How well do first-principles methods describe hexagonal RbMgF3 (P63/mmc)?

Lattice constant c: calculated: GGA-PBEsol 14.22 Å | lab: 14.259 Å (6L hexagonal perovskite); 14.209 Å (6-layer polytype, single crystal, 301 K, single-crystal X-ray diffraction)
Lattice constant a: calculated: GGA-PBEsol 5.828 Å | lab: 5.857 Å (6L hexagonal perovskite); 5.837 Å (6-layer polytype, single crystal, 301 K, single-crystal X-ray diffraction)